Calculated properties

formula; space group; system; method; remark; result; lab value
bismuth vanadium oxide BiV₃O₉; C2; treated as non-magnetic; r2SCAN; -; formation energy -2.27 eV/atom; -
Nb3AlC; Cmcm; (130) surface; PBEsol; -; surface energy 2.41 J/m2; -
GaIn₁₅Se₁₆Te₈; Cm; -; HSEsol; -; volume 33.7 Å³/atom; -
Sr8Rh3RuO16; I-4; -; r2SCAN; the magnetic order is undecided; magnetic moment 0.17 μB/atom; -
calcium cobalt oxide CaCo₄O₈; C2/m; -; r2SCAN+U; -; formation energy -1.45 eV/atom; -
orthorhombic MgN₂Si; -; -; HSE06; -; calculated least direct gap 6.02 eV; MgN2Si (Pna21): smallest direct gap 6.35 eV (film, optical transmittance)
(120) NSb₂Zr₆ surface; Amm2; -; r2SCAN; -; surface energy 1.21 J/m2; -
intermetallic Zr₃Al₂; P4/mbm; -; r2SCAN; -; volume 20.5 Å³/atom; -
Ge₂NY₄; I4/mmm; -; r2SCAN; -; bulk modulus 89 GPa; -
lanthanum aluminum germanide LaAl₂Ge₂; P3̄m1; -; r2SCAN+rVV10; -; "elongation of the equilibrium shape 1; flatness of the equilibrium shape 1.048; share of the equilibrium shape on its main form of face 28 %; mean surface energy of the equilibrium shape 0.94 J/m²; formation energy of a 5 nm particle -0.384 eV per atom; sphericity of the equilibrium shape 0.93"; -
AuGeTe; Pmn21; -; r2SCAN+D4; -; "density 8.50 g/cm³; energy above competing phases 42 meV/atom; states at Fermi level 0.32 per eV per atom"; -
intermetallic CeMg₂Ni₉; R3̄m; -; r2SCAN; -; "largest atomic moment 0.41 μB; magnetisation 0.19 T; size of the spin polarisation at Fermi level 55 %"; -
sodium platinum telluride Na₂PtTe₂; Cmc2₁; (010) surface; r2SCAN; -; "adsorption energy of OH by r2SCAN -0.52 eV; adsorption energy of OOH by r2SCAN 2.87 eV; adsorption energy of OH less that of OOH by r2SCAN -3.388 eV"; -
molybdenum zinc nitride Mo₃Zn₂N; P4₁32; (310) surface; r2SCAN; -; surface energy 2.30 J/m2; -
orthorhombic CaVO3; Pnma; (010) surface; r2SCAN; -; adsorption energy of whole H2 in r2SCAN -0.11 eV; -
titanium tin oxide TiSn₂O₆; P4₂/mnm; ion: Cu, by: interstitial, directions: 1; a search for hops corrected in HSE06 (with a learned potential, which alone relaxed some or all structures); here with no correction for the supercell's size; migration barrier for interstitial Cu along the easiest path, by HSE06 0.536 eV; -
tantalum ruthenium silicide TaRu₅Si₄; R3̄m; -; r2SCAN; -; formation energy -0.58 eV/atom; -
La4N; Pm-3m; -; r2SCAN; the magnetic order is undecided; "largest atomic moment 0.26 μB; magnetisation 0.00 T; size of the spin polarisation at Fermi level 0.00 %"; -
GeO₄Ti; P4̄2₁m; -; HSE06; -; "calculated least direct gap 3.26 eV; calculated band gap with spin-orbit coupling 3.26 eV"; -
cobalt titanium vanadium oxide CoTi₇V₁₆O₃₂; I4̄2m; -; r2SCAN+U; the magnetic order is undecided; "largest atomic moment 2.47 μB; magnetisation 0.06 T; size of the spin polarisation at Fermi level 0.00 %; lead of parallel spins over the best other order -172 meV per magnetic atom"; -
BaIr2Sb2; P21/m; -; r2SCAN; -; "density 10.93 g/cm³; energy above competing phases 50 meV/atom; cohesive energy 4.85 eV/atom; states at Fermi level 0.50 per eV per atom"; -
strontium hafnium nitride SrHf₄N₅; I4/m; -; r2SCAN; -; "shear modulus 156 GPa; Young's modulus 382 GPa"; -
scandium zirconium nitride ScZr₄N₄; I4/m; (310) surface; r2SCAN; -; adsorption energy of whole NH3 in r2SCAN -0.91 eV; -
tantalum aluminum carbide Ta₂Al₄C₅; R3̄m; -; PBEsol; -; "density 7.18 g/cm³; energy above competing phases 49 meV/atom; states at Fermi level 0.14 per eV per atom"; -
(100) intermetallic Pt₃Cd₂ surface; P4/m; -; r2SCAN; -; work function 4.59 eV; -
NSiTi₂; P6₃/mmc; -; r2SCAN; -; formation energy -1.31 eV/atom; -
ordered Ge₀.₅Si₀.₅S₂; I4̄; Sn_S center; the study of a defect (r2SCAN, against HSE06's band edges); -; defect's formation energy in mid-gap, under the growth that favours it 2.16 eV; -
lithium cadmium indium sulfide LiCd₂InS₄; I4̄2m; neutral V_S center, under sulfur-rich conditions; HSE06; -; formation energy 2.75 eV; -
AsSc₄Te₃; Cmmm; -; r2SCAN+rVV10, from the elastic constants; -; "longitudinal sound speed of a polycrystal 4.86 km/s; shear sound speed of a polycrystal 2.78 km/s; Debye temperature from the elastic constants 314 K"; -
CdAlAsTe; R3m; -; r2SCAN+rVV10; -; "shear modulus 25 GPa; Young's modulus 66 GPa"; -
(0001) intermetallic Yb₂Zn₁₇ surface; R3̄m; -; r2SCAN; -; adsorption energy of whole CH4 in r2SCAN -0.20 eV; -
intermetallic LaRh₃Ga₂; P6/mmm; -; r2SCAN; -; volume 17.5 Å³/atom; -